First-principles data

Sc2BiTe [P63/mmc] by r2SCAN, Reuss's bound at 300 K → B_R (300 K, r2SCAN) 62.0 GPa
Pd3Hg5Te [P-4m2, tetragonal] by r2SCAN+rVV10, Reuss's bound at 300 K → B_R (300 K, r2SCAN) 80.0 GPa
Th2ZrNbSb2 [Immm] by r2SCAN, Reuss's bound at 300 K → B_R (300 K, r2SCAN) 102.8 GPa
AgCuAl2S4 [I-4, tetragonal] by r2SCAN, Reuss's bound at 300 K → B_R (300 K, r2SCAN) 75.9 GPa
Sc7HfO4N4 [P4/mmm, tetragonal] by r2SCAN, Reuss's bound at 300 K → B_R (300 K, r2SCAN) 204.0 GPa
hexagonal rhenium diboride [P63/mmc, hexagonal] by r2SCAN, Reuss's bound at 300 K → B_R (300 K, r2SCAN) 336.8 GPa [measured: bulk modulus 317 GPa (polycrystal, 300 K, resonant ultrasound spectroscopy)]
aragonite-type strontium carbonate by r2SCAN, Reuss's bound at 300 K → B_R (300 K, r2SCAN) 57.3 GPa [measured: bulk modulus 64 GPa (Brillouin scattering)]
Tl2HgCd3Te5 [Cm, monoclinic] by r2SCAN+rVV10, Reuss's bound at 300 K → B_R (300 K, r2SCAN) 33.9 GPa